Computed values

With DFT (PBEsol), we obtain for 15R-SiC (R3m) (+2.4% biaxial strain in the (0001) plane) a lowest optical phonon at the zone centre (negative if imaginary) of 161.5 cm⁻¹, a mean electronic relative permittivity of 7.324, a long-wavelength refractive index (mean over directions) of 2.706 and a birefringence (extraordinary less ordinary index) of 0.009. As measured, SiC (15-layer polytype, R3m) has a size of the birefringence of 0.0474 (doped, at 584 nm, interference fringes in a prism). As measured, unstrained SiC (15R, R3m) has an electronic permittivity of 6.52 (in the basal plane, 300 K) and a refractive index of 2.687 (along c).

Calculations on wurtzite GaP (P63mc) (+1% uniaxial strain along [11-20]) with GFN1-xTB (tight binding) yield a lowest optical phonon at the zone centre (negative if imaginary) of 71.97 cm⁻¹.

Calculations on Ti2SiGe (P-6m2) (-0.8% biaxial strain in the (0001) plane) with r2SCAN meta-GGA yield a lowest optical phonon at the zone centre (negative if imaginary) of 185.1 cm⁻¹.

Calculations on VSi5C6 (No. 115) with GFN1-xTB (tight binding) yield a lowest optical phonon at the zone centre (negative if imaginary) of 121.5 cm⁻¹.

Calculations on MoSTe (No. 160) (uniaxial [1-100] strain of -1%) with r2SCAN+D3(BJ) yield a lowest optical phonon at the zone centre (negative if imaginary) of 164.9 cm⁻¹.

Calculations on CoAg (No. 65) with DFT (PBE) yield a lowest optical phonon at the zone centre (negative if imaginary) of -59.16 cm⁻¹.

With optB88-vdW, we obtain for WS2 (P63/mmc) a lowest optical phonon at the zone centre (negative if imaginary) of 25.87 cm⁻¹.

Calculations on HfSiO4 (No. 65) (+2.4% (001) biaxial strain, out-of-plane dimension fixed) with PET-MAD-S 1.6 (machine-learned potential) yield a lowest optical phonon at the zone centre (negative if imaginary) of 176.1 cm⁻¹.

With PET-OMat-S (machine-learned potential), we obtain for PbGe3SeSTe2 (No. 6) a lowest optical phonon at the zone centre (negative if imaginary) of 37.60 cm⁻¹.

With PET-OMat-S (machine-learned potential), we obtain for PtInAl (No. 216) (ε_biax = +2.4% in the (001) plane) a lowest optical phonon at the zone centre (negative if imaginary) of 144.8 cm⁻¹.

Calculations on As2Se3 (No. 12) with SevenNet-l3i5+D3(BJ) (machine-learned potential) yield a lowest optical phonon at the zone centre (negative if imaginary) of 55.02 cm⁻¹.

Calculations on ordered In0.5Ga0.5Sb (No. 156) with WC yield a lowest optical phonon at the zone centre (negative if imaginary) of 30.44 cm⁻¹.

Calculations on W2MoSi6 (C2/m) (-0.5% biaxial strain in the (010) plane) with MACE-MPA-0 (machine-learned potential) yield a lowest optical phonon at the zone centre (negative if imaginary) of 119.0 cm⁻¹.

With GFN1-xTB (tight binding), we obtain for SnZr3S2Se6 (No. 6) (remark: doubtful: it relaxed to a cell whose proportions differ from the given one's by over 8%) a lowest optical phonon at the zone centre (negative if imaginary) of 19.69 cm⁻¹.

With SevenNet-l3i5 (machine-learned potential), we obtain for BaSrTi2S6 (P-6m2) a lowest optical phonon at the zone centre (negative if imaginary) of -110.6 cm⁻¹.

Calculations on wurtzite BeTe with DFT (PBEsol) yield a lowest optical phonon at the zone centre (negative if imaginary) of 65.55 cm⁻¹ and a mean electronic relative permittivity of 7.493. In experiments on BeTe (F-43m), the electronic permittivity is 6.9.

Calculations on H2CdGeO4 (No. 6) with DFT (PBEsol) yield a lowest optical phonon at the zone centre (negative if imaginary) of 115.5 cm⁻¹.

With DFT (PBEsol), we obtain for HfWO5 (No. 107) a lowest optical phonon at the zone centre (negative if imaginary) of -176.1 cm⁻¹.

With DFT (PBE), we obtain for antifluorite Li2Te (uniaxial [001] strain of +2.25%) a lowest optical phonon at the zone centre (negative if imaginary) of 240.5 cm⁻¹.

With PET-MAD-S 1.6 (machine-learned potential), we obtain for Al5InGa2N2As6 (Pm) a lowest optical phonon at the zone centre (negative if imaginary) of 49.03 cm⁻¹.

With DFT (PBEsol), we obtain for MgSiO3 (No. 8) a lowest optical phonon at the zone centre (negative if imaginary) of 28.60 cm⁻¹, a mean electronic relative permittivity of 3.275 and a long-wavelength refractive index (mean over directions) of 1.810. Experiment gives MgSiO3 (Pbca) an electronic permittivity of 2.69 (along b, 60 K, polarised infrared reflectance). Experiment gives MgSiO3 (clinoenstatite) a refractive index of 1.66 (at 589 nm, single listed index).

With PET-OMat-S+D3(BJ) (machine-learned potential), we obtain for Mo2S3Te (P3m1) (+1.5% uniaxial strain along [0001]) a lowest optical phonon at the zone centre (negative if imaginary) of 27.51 cm⁻¹.

Calculations on BeS3 (P-421m) with DFT (PBEsol) yield a lowest optical phonon at the zone centre (negative if imaginary) of 99.04 cm⁻¹, a mean electronic relative permittivity of 8.472 and a long-wavelength refractive index (mean over directions) of 2.911.

With DFT (PBE), we obtain for corundum-type In2O3 (No. 167) a lowest optical phonon at the zone centre (negative if imaginary) of 117.1 cm⁻¹.

With DFT (PBE), we obtain for Cs2AgInCl6 (No. 225) (same cell size and shape as Cs2AgInBr6) a lowest optical phonon at the zone centre (negative if imaginary) of -40.54 cm⁻¹.

Calculations on PbC3O8 (No. 65) with DFT (PBE) yield a lowest optical phonon at the zone centre (negative if imaginary) of -615.7 cm⁻¹.

With DFT (PBEsol), we obtain for HgCdSe2 (P3m1) (+3% shear strain between [1-100] and [0001]) a lowest optical phonon at the zone centre (negative if imaginary) of 24.09 cm⁻¹.

With SevenNet-0 (machine-learned potential), we obtain for ordered Hf0.25Zr0.75Si (No. 6) a lowest optical phonon at the zone centre (negative if imaginary) of 97.67 cm⁻¹.

With PBE+D3(BJ), we obtain for NaMgAs (No. 129) (ε_biax = -2.4% in the (001) plane) a lowest optical phonon at the zone centre (negative if imaginary) of 119.0 cm⁻¹.

Calculations on In5GaAlN7 (R3m) with DFT (PBE) yield a lowest optical phonon at the zone centre (negative if imaginary) of 42.80 cm⁻¹.

Calculations on ordered Hg0.5Zn0.5S0.5Se0.5 (No. 160) with Stillinger-Weber (force field) yield a lowest optical phonon at the zone centre (negative if imaginary) of 68.90 cm⁻¹.

Calculations on In4Ga3As7 (No. 160) with DFT (PBEsol) yield a lowest optical phonon at the zone centre (negative if imaginary) of 26.37 cm⁻¹.